compound	symmetry	method	remark	cell volume per atom [Å³ per atom]	experiment
CO2	P4_2/mnm, tetragonal	GGA-PBEsol	-	9	CO2 (Pa-3): volume = 14.82 Å³/atom (150 K, diffraction)
HgZn3S4	P3m1	PET-OMat-S (machine-learned potential)	-	22	-
Ba2O6SnZr	Fm-3m, cubic	rigid-ion Morse (force field)	-	14	-
WPtSi	Amm2	SevenNet-l3i5 (machine-learned potential)	doubtful: it relaxed to a cell whose proportions differ from the given one's by over 8%	15	-
HgTe6Zn5	P3m1, trigonal	PET-OMat-S (machine-learned potential)	-	31	-
RuSi2	Fm-3m, cubic	CHGNet 0.3.0 (machine-learned potential)	-	16	-
Ru5Co	P-6m2	PET-OMat-S (machine-learned potential)	-	13	-
BaTiO3	Amm2	rigid-ion Morse (force field)	doubtful	13	volume = 12.87 Å³/atom (diffraction)